PBEsol run on NiMnCu4Ge2S8 (#38) finished: a-axis length = 7.438 angstrom, b lattice parameter = 7.444 angstrom, c = 10.29 angstrom, crystal density = 4.487 g/cm3, ⟨dNN⟩ = 2.242 angstrom
PBEsol run on C15 Co2Sc, spin polarization neglected finished: a-axis length = 6.754 angstrom, crystal density = 7.020 g/cm3, ⟨dNN⟩ = 2.525 angstrom [lab value: Co2Sc (Fd-3m): a = 6.89 Å (diffraction)]